DFT results

Calculations on cubic CaF2 (Fm-3m) with LAK yield a longitudinal velocity of sound of 6.95 km/s, a S-wave velocity VS of 3.77 km/s and a ΘD of 524 K. In experiments on CaF2 (Fm-3m), the longitudinal speed of sound is 6.696 km/s (273.1 K, Hill average of single-crystal constants), the transverse speed of sound is 3.665 km/s (fluorite, 295.5 K, Hill average of single-crystal constants, pulse ultrasonic) and the Debye temperature is 470 K (fluorite).
Calculations on cubic Ce3Pd3Bi4 (I-43d) with LAK yield a longitudinal velocity of sound of 3.26 km/s, a S-wave velocity VS of 1.69 km/s and a ΘD of 188 K.
With PBE+D3, we obtain for haydeeite (Cu3Mg(OH)6Cl2) a longitudinal velocity of sound of 4.97 km/s, a S-wave velocity VS of 2.82 km/s and a ΘD of 419 K.
Calculations on berthierite (FeSb2S4) (Pnma) with r2SCAN yield a longitudinal velocity of sound of 3.68 km/s, a S-wave velocity VS of 2.18 km/s and a ΘD of 250 K. As measured, FeSb2S4 (Pnma) has a Debye temperature of 247 K (orthorhombic berthierite, ceramic, calorimetric, heat capacity below 6 K).
With PBE, we obtain for EuOs4Sb12 (Im-3) a longitudinal velocity of sound of 4.12 km/s, a S-wave velocity VS of 2.23 km/s and a ΘD of 252 K. As measured, it has a Debye temperature of 304 K (filled skutterudite, single crystal, calorimetric, with separate Einstein mode).
With PBE, we obtain for gamma-CuI (F-43m) a longitudinal velocity of sound of 3.24 km/s, a S-wave velocity VS of 1.64 km/s and a ΘD of 178 K. Experimentally, CuI (F-43m) has a longitudinal speed of sound of 2.797 km/s (zincblende, single crystal, 300 K, Hill average of single-crystal constants, ultrasonic pulse) and a Debye temperature of 181 K (zincblende).
With revTPSS, we obtain for tetragonal YNi2B2C (I4/mmm) a longitudinal velocity of sound of 6.99 km/s, a S-wave velocity VS of 3.59 km/s and a ΘD of 539 K. Experimentally, it has a Debye temperature of 501 K (single crystal, 77 K, from elastic constants, from ultrasonic single-crystal elastic constants).
Calculations on zinc-blende HgSe with revPBE+D3 yield a longitudinal velocity of sound of 2.82 km/s, a S-wave velocity VS of 1.16 km/s and a ΘD of 125 K. When HgSe (F-43m) is measured, the Debye temperature is 152 K (zinc blende, from elastic constants).
With optB86b-vdW, we obtain for rhombohedral B4C (R-3m) a longitudinal velocity of sound of 13.6 km/s, a S-wave velocity VS of 8.39 km/s and a ΘD of 1407 K. Experimentally, it has a longitudinal speed of sound of 13.3 km/s (ceramic, elastic shock wave velocity), a transverse speed of sound of 8.87 km/s (ceramic, ultrasonic) and a Debye temperature of 1300 K (rhombohedral).
With BLYP, we obtain for cubic Fe3O4 a longitudinal velocity of sound of 6.81 km/s, a S-wave velocity VS of 3.34 km/s and a ΘD of 502 K. In experiments on it, the longitudinal speed of sound is 7400 m/s, or 7.4 km/s (magnetite, average over directions), the transverse speed of sound is 3407 m/s (magnetite, inverse spinel, single crystal, isotropic aggregate average from single-crystal constants, GHz ultrasonic interferometry) and the Debye temperature is 548 K (298 K, IR absorption).
With optB86b-vdW, we obtain for cubic BaSnO3 (Pm-3m) a longitudinal velocity of sound of 6.21 km/s, a S-wave velocity VS of 3.68 km/s and a ΘD of 501 K. Experiment gives BaSnO3 (Pm-3m) a longitudinal speed of sound of 6373 m/s (cubic, ceramic, about 95% dense, ultrasonic pulse-echo), a transverse speed of sound of 3814 m/s (cubic, ceramic, about 95% dense, ultrasonic pulse-echo) and a Debye temperature of 522 K (cubic, ceramic, from elastic constants, about 95% dense, ultrasonic pulse-echo).
With r2SCAN+D3, we obtain for m-GaTe a longitudinal velocity of sound of 2.82 km/s, a S-wave velocity VS of 1.65 km/s and a ΘD of 164 K. Experimentally, GaTe (C2/m) has a Debye temperature of 158 K (monoclinic).